Simulation summary

Q: What does r2SCAN give for an In_W center in a sheet of WS2 (1 in 12)?
A: The vacuum work function is 5.56 eV.

Q: What does PBE+D3(BJ) give for Cd substituting for Tl in a sheet of TlGaSSe (25% Cd) (remark: doubtful)?
A: The vacuum work function is 5.49 eV.

Task: estimate the PBE result for a rock salt HfC(110) slab [Fm-3m] (4.9 Å film).
Answer: vacuum work function 3.53 eV
When HfC (Fm-3m) is measured, the work function is 4.63 eV.

Q: What does PBEsol give for a ZrNiSi2(100) slab [Pmn2_1] (3.8 Å film)?
A: The vacuum work function is 4.42 eV.

Task: estimate the PBE result for a rock salt TiN(001) slab (6.4 Å film).
Answer: vacuum work function 2.93 eV
Experiment gives TiN (Fm-3m) a work function of 3.75 eV.

Q: What does r2SCAN give for a (111) surface slab of Ru (about 11 Å thick, with Ir for the outermost Ru)?
A: The vacuum work function is 5.30 eV.

Q: What does PBE give for an Al2CS(11-20) slab [R-3m] (8.0 Å film)?
A: The vacuum work function is 4.76 eV.

Q: What does PBEsol give for P substituting for Te (site 1 of 5) in a sheet of BiSb3SeTe5 (10% P) (remark: doubtful)?
A: The vacuum work function is 5.05 eV.

Q: What does LDA give for a 2D sheet of HfZrS3Te [Cm] (3 layers) (remark: doubtful)?
A: The vacuum work function is 5.30 eV.

Q: What does r2SCAN+rVV10 give for the (100) surface of WRuN [P4/nmm] (7.0 Å film)?
A: The vacuum work function is 4.66 eV.

Q: What does PBE give for a CoFe(11-20) slab [R-3m] (7.5 Å film)?
A: The vacuum work function is 4.10 eV.

Task: estimate the LDA result for a half-Heusler MgCuSn(110) slab (10.9 Å film).
Answer: vacuum work function 4.46 eV

Task: estimate the revPBE result for a Fe4Ni(001) slab [I4/mmm] (21.3 Å film).
Answer: vacuum work function 3.22 eV

Q: What does PBEsol give for a fcc Ca(110) slab [Fm-3m] (9.6 Å film)?
A: The vacuum work function is 2.87 eV.
When Ca (Fm-3m) is measured, the work function is 2.87 eV (photoelectric).

Q: What does vdW-DF-C09 give for a 2D sheet of ZrTiSe4 [P2/m] (2 layers) (remark: doubtful)?
A: The vacuum work function is 5.43 eV.

Task: estimate the PBEsol result for the (110) surface of MnP-type NiSi [Pnma] (5.6 Å film).
Answer: vacuum work function 4.76 eV
As measured, NiSi (Pnma) has a work function of 4.84 eV (approximate value).

Q: What does PBE give for a (110) surface slab of TaNbTc2 (about 9 Å thick, with Hf for the outermost Ta)?
A: The vacuum work function is 4.45 eV.

Task: estimate the r2SCAN result for a (10-10) surface slab of PdTe2 (about 10 Å thick, with Se for the outermost Te).
Answer: vacuum work function 5.34 eV

Task: estimate the PBEsol result for the (100) surface of NbAs [I41md] (3.4 Å film).
Answer: vacuum work function 4.90 eV

Task: estimate the optB86b-vdW result for a C54-TiSi2(001) slab (10.6 Å film).
Answer: vacuum work function 3.86 eV
As measured, TiSi2 (Fddd) has a work function of 3.95 eV.

Task: estimate the PBE+D3(BJ) result for a delta′-LiAl3(311) slab [Pm-3m] (12.1 Å film).
Answer: vacuum work function 3.98 eV

Task: estimate the PBE result for the (110) surface of RuNiAl2 [P4/mmm] (4.2 Å film).
Answer: vacuum work function 4.75 eV

Q: What does PBEsol give for a B2 NiAl(110) slab (10.1 Å film)?
A: The vacuum work function is 4.85 eV.
When the (110) surface of NiAl (Pm-3m) is measured, the work function is 4.81 eV (CsCl structure (B2), (110) face, photoemission low-energy cutoff).

Task: estimate the PBEsol result for a RuNi3(001) slab [Pmmn] (8.6 Å film).
Answer: vacuum work function 5.01 eV